Formula, Space group, lab value, Theory, Remark, E_f [eV atom⁻¹]
monoclinic Cu₂GeS₃, -, "formation enthalpy -213.7 kJ/mol (298 K, EMF with Cu4RbCl3I2 solid electrolyte)", AM05, doubtful: it includes the strain energy of another functional's geometry, -0.3
NbPt₄Se₈Te₂, P3m1, -, optPBE-vdW, -, -0.4
PbAu2GeO4, I222, -, MACE-MPA-0 (machine-learned potential), -, -0.9
Cs3NiO2, P42/mnm, -, DFT (PBEsol), -, -1.0
MgIn₂ZrN₄, Pmm2, -, DFT (PBEsol), -, -0.6
CsUAuTe₃, Cmcm, -, TM, doubtful: it includes the strain energy of another functional's geometry, -0.7
Sr2BaPBi, P4/mmm, -, PET-MAD-S 1.6 (machine-learned potential), -, -1.1
PdAu₅Cu₄, Cmmm, -, DFT-LDA, doubtful: it includes the strain energy of another functional's geometry, -0.1
CsPCl₆, F4̄3m, -, r2SCAN meta-GGA, -, -1.1
ZrPt₂In, P4₂/mmc, -, PET-OMAD-S (machine-learned potential), -, -0.7
C16H4Cl4P4, P-1, -, r2SCAN+D3(BJ), -, 0.1
In₂Ga₂Bi₂AsSb, C2, -, DFT-LDA, doubtful: it includes the strain energy of another functional's geometry, 0.0